Ta₃Zr₂CN₄ in #156 by BEEF-vdW -> density of states within about 0.2 eV of the Fermi level 0.553 states/eV per atom
GaAl₄PAs₄ in #160 by r2SCAN -> energy of formation -0.61 eV/atom
NiZnC6N6 in Fm-3m by MACE-MPA-0 (machine-learned potential) -> shear modulus (Hill average) 12.77 GPa, Young's modulus (Hill average) 35.79 GPa, elastic constant C11 99.16 GPa, elastic constant C12 40.77 GPa, elastic constant C44 6.79 GPa, Poisson's ratio (Hill average) 0.401
molybdenum tin platinum selenide (MoSnPt₃Se₁₀) in #156 by MS-PBEl -> density of states within about 0.4 eV of the Fermi level 0.245 states/eV per atom
barium manganese fluoride (BaMn₂F₆) in #162 by PBEsol+U -> net moment 1.11 μB/atom
silver gold aluminum oxide (AgAu₃Al₄O₈) in #166 by HSE06 -> calculated band gap 1.98 eV
Ru3Al5 in C2/m by r2SCAN -> volume 13.8 Å³/atom
NiN₄H₆O₄ in #12 by GAM -> median energy of the optical transitions 5.266 eV
cassiterite (tin(IV) oxide), ε_[110] = -0.8%, uniaxial by HSE06 -> mean transverse strain 0.111 %
Cu2TeSe6 in P-31m by PBEsol -> energy of formation -0.01 eV/atom
RbErS2 in R-3m by PBEsol -> lattice constant a 4.005 Å, lattice constant c 22.56 Å, density 5.036 g/cm³, mean distance to the nearest neighbour 2.861 Å, shortest distance from Rb to its first shell of neighbours 3.280 Å, longest distance from Rb to its first shell of neighbours 3.280 Å; vs measured: a = 4.026, c = 22.802 Å
Nb2BiS6 in C2/m, -1.5% biaxial strain in the (001) plane by PBEsol+DMFT -> largest lasting moment of a d shell in the paramagnet 0.085 μB, largest instantaneous moment of a d shell 1.658 μB, mass enhancement of the quasiparticles 1.063
rubidium lanthanum oxide (RbLaO₂) in #166 by PBEsol -> density 5.517 g/cm³, mean distance to the nearest neighbour 2.576 Å, lattice constant a 3.711 Å, lattice constant c 19.41 Å, mean distance from the La site to its 6 nearest neighbours 2.445 Å; vs measured: a = 3.739, c = 19.64 Å (diffraction)
C7H7NO2S4 in P21/c, at 3 GPa by MGGAC (remark: doubtful) -> hole mass (harmonic mean over directions) 4.546 m_e
Ba₂ScBiHf₂O₉ in #65 by SevenNet-0+D3(BJ) (machine-learned potential) -> volume 14.2 Å³/atom
Rh-Cd compound Rh₇Cd in #225, in the unit cell of Rh₇In by PBEsol -> density of states within about 0.2 eV of the Fermi level 1.222 states/eV per atom
neptunium palladium silicide (NpPd₂Si₂) in #139, +2.4% isotropic strain within the (110) plane by HSE06 (remark: not the ground state) -> calculated band gap 0.00 eV
Ti2N2S in P-3m1 by HSE06 (remark: doubtful) -> calculated band gap 0.30 eV
double perovskite Sr₂CoNbO₆ in #225 by WC (remark: doubtful) -> mean electron mass 0.51 m_e
lithium barium copper oxide (LiBa₂CuO₄) in #123, in the unit cell of LiSr₂CuO₄ by MACE-MPA-0 (machine-learned potential) -> bulk modulus 136 GPa
barium strontium bromide (Ba₂SrBr₆) in #189 by r2SCAN -> hole mass (harmonic mean over directions) 1.080 m_e, shear modulus (Hill average) 14.57 GPa, Young's modulus (Hill average) 38.04 GPa, elastic constant C11 52.46 GPa, elastic constant C12 27.28 GPa
magnesium mercury zinc selenide (MgHg₂Zn₃Se₆) in #25 by r2SCAN -> energy of formation -0.73 eV/atom
sodium vanadium sulfide (NaVS₂) in #160 by PBEsol (remark: not the ground state) -> volume 17.6 Å³/atom; vs measured: volume = 16.98 Å³/atom (diffraction)
paraguanajuatite (bismuth triselenide), ε_[11-20] = -0.5%, uniaxial by GFN1-xTB (tight binding) -> volume 25.7 Å³/atom; vs measured: unstrained Bi2Se3 (R-3m): volume = 28.38 Å³/atom (diffraction)